Q: What does DFT-PBEsol give for Ba₃Be₃AsP₂H₃ (R3, No. 146)?
A: The bulk elastic modulus is 62 GPa.

Q: What does DFT-r2SCAN give for the Hf-Ti-Pd compound HfTiPd (P4/nmm, No. 129)?
A: The calculated band-gap energy is 0.00 eV.

Task: estimate the DFT-r2SCAN result for CrSbF₆ (R3̄, No. 148) (under +1.5% shear between [11̄00] and [0001]) (remark: doubtful: it relaxed to a cell whose proportions differ from the given one's by over 8%).
Answer: calculated band-gap energy 2.68 eV

Q: What does DFT-PBEsol give for the Ti-Ta-W compound Ti₂TaW₅ (C2/m, No. 12) (+1.5% equibiaxial strain in (001))?
A: The near-Fermi-level density of states (DOS, window half-width ≈ 0.2 eV) is 0.899 states/eV per atom, the strain-induced change in total energy is 5.992 meV per atom and the avg. in-plane stress (+ = tension) is 4.306 GPa.

Task: estimate the DFT-r2SCAN result for BAl₆P₆As (R3m, No. 160) (remark: without LO-TO splitting).
Answer: maximum zone-center phonon frequency (no LO-TO splitting) 710 1/cm

Q: What does TASK give for Pb₂SnZnSe₄ (lead tin zinc selenide) (Pm, No. 6) (remark: doubtful)?
A: The harmonic average of the effective mass of holes over crystal directions is 0.669 m_0.

Task: estimate the HISS+SOC result for antiperovskite Sr₃SnO (Pm3̄m, No. 221).
Answer: calculated smallest valence-to-conduction band gap at the same k-point 0.205 eV

Q: What does DFT-r2SCAN give for Mg2HgZnTe4 (Pmm2) (+1.6% biaxial strain in the (100) plane, other dimensions held) (remark: doubtful)?
A: The static dielectric constant κ is 11.6.

Q: What does AM05 give for the Ba-Li-Ag-Zn compound BaLi₂AgZn (I4mm, No. 107)?
A: The V/N is 24.4 Å3/atom.

Task: estimate the DFT-r2SCAN result for In₄Si₃GeO₁₄ (R3̄m, No. 166).
Answer: formation energy per atom -2.26 eV per atom

Task: estimate the WC result for RbLi₂Sb (rubidium lithium antimonide) (R3̄m, No. 166).
Answer: V/N 29.4 Å3/atom

Q: What does DFT-PBEsol give for the La-Rh-Zn compound LaRh₂Zn₃ (P6/mmm, No. 191) (uniaxially strained by -1% along [11̄00])?
A: The near-Fermi-level density of states (DOS, window half-width ≈ 0.2 eV) is 0.531 states/eV per atom, the strain-induced change in total energy is 0.341 meV per atom and the axial stress under uniaxial loading (tensile positive) is -0.744 GPa.

Task: estimate the DFT (LDA) result for SnCSi₆ (Pmm2, No. 25).
Answer: empirically predicted hardness HV 8.570 GPa, speed of sound (longitudinal, polycrystalline) 7.014 km s⁻¹, polycrystalline transverse sound velocity 4.034 km s⁻¹ and Debye temperature from elastic wave velocities 510.8 K

Q: What does DFT-PBEsol give for the Li-Lu-Pd-Sn compound LiLuPdSn (F4̄3m, No. 216)?
A: The formation energy per atom is -0.81 eV per atom.

Q: What does DFT-PBEsol give for the Mg-Hf-Zr-In compound MgHfZrIn (P2/m, No. 10)?
A: The V/N is 20.9 Å3/atom.

Q: What does DD-r2SCANH give for Sr5SSe4 (I4/mmm)?
A: The calculated smallest valence-to-conduction band gap at the same k-point is 3.939 eV.

Q: What does DFT-r2SCAN give for Hf₃Mo₂WN₆ (hafnium molybdenum tungsten nitride) (R32, No. 155)?
A: The near-Fermi-level density of states (DOS, window half-width ≈ 0.4 eV) is 0.396 states/eV per atom and the max. Γ phonon freq. (computed cell) is 614.8 1/cm.

Q: What does DD-RSH-CAM give for Sr₂Ca₂Bi₂S (strontium calcium bismuth sulfide) (I4/mmm, No. 139)?
A: The calculated smallest valence-to-conduction band gap at the same k-point is 1.205 eV.

Task: estimate the DFT-HSE06 result for Fr₂MoAgBr₆ (francium molybdenum silver bromide) (Fm3̄m, No. 225).
Answer: max. atomic spin moment ms 2.452 Bohr magnetons

Task: estimate the PBEsol+SOC result for Au2In3Sb (R3m).
Answer: near-Fermi-level density of states (DOS, window half-width ≈ 0.2 eV) 0.384 states/eV per atom

Q: What does SOGGA11 give for CaTi2O4 (Cmcm)?
A: The V/N is 11.0 Å3/atom.
Measurements on it find a volume of 10.87 Å³/atom (diffraction).

Task: estimate the DFT-PBEsol result for Li₂HfWO₆ (lithium hafnium tungsten oxide) (R3̄, No. 148).
Answer: harmonic average of the effective mass of holes over crystal directions 1.833 m_0, Voigt–Reuss–Hill shear modulus 88.44 GPa, isotropic Young's modulus in the Voigt–Reuss–Hill (VRH) scheme 219.2 GPa, second-order elastic constant C11 254.3 GPa and second-order elastic constant C12 50.24 GPa

Q: What does r2SCAN+D3(BJ) give for Lu5YO9 (P31m) (on the lattice of La5YO9)?
A: The calculated smallest valence-to-conduction band gap at the same k-point is 3.654 eV.

Q: What does DFT-PBEsol give for Al₇P₄SbAs₂ (P1, No. 1)?
A: The average electronic part of the relative permittivity is 9.337 and the long-wavelength refractive index n∞ averaged over polarisation directions is 3.056.

Q: What does DFT-r2SCAN give for Ga₃NPSb (P3m1, No. 156) (remark: without LO-TO splitting)?
A: The maximum zone-center phonon frequency (no LO-TO splitting) is 578 1/cm.

Task: estimate the MACE-MPA-0 (machine-learned potential) result for the Y-Mn-Pb compound YMnPb (P6₃/mmc, No. 194) (remark: without LO-TO splitting).
Answer: maximum zone-center phonon frequency (no LO-TO splitting) 174 1/cm

Q: What does DFT-PBEsol give for the Hf-Ru-Fe compound HfRuFe₄ (F4̄3m, No. 216) (remark: without LO-TO splitting)?
A: The maximum zone-center phonon frequency (no LO-TO splitting) is 378 1/cm.

Q: What does PET-OMat-S (machine-learned potential) give for Zr2Ti2PdPt3Si4 (Fmm2)?
A: The bulk elastic modulus is 148 GPa.

Task: estimate the rVV10 result for Nb₃VS₁₀ (niobium vanadium sulfide) (Pm, No. 6) (remark: doubtful: the gap is so narrow that the bands may be inverted).
Answer: electron band mass 0.40 m_0

Q: What does MACE-MPA-0 (machine-learned potential) give for the Ti-Nb-W-Al compound TiNb₅W₂Al₄ (I4mm, No. 107) (under +1.2% shear between [110] and [001]) (remark: doubtful: the cells may differ in a second way, such as a distortion that only some of them made, so their differences needn't come from the stated change)?
A: The strain-induced change in total energy is -10.52 meV per atom.

Q: What does TM give for TiCrSe₂ (titanium chromium selenide) (P3̄1m, No. 162) (remark: doubtful: the cell and its end members may not have kept one structure)?
A: The ΔH_mix relative to TiSe (P63/mmc) and CrSe (P63/mmc) is 32.82 meV per atom.

Task: estimate the DFT-PBEsol result for In2Ga2AlAs5 (I-4m2) (+1.6% biaxial strain in the (001) plane) (remark: without LO-TO splitting).
Answer: maximum zone-center phonon frequency (no LO-TO splitting) 348 1/cm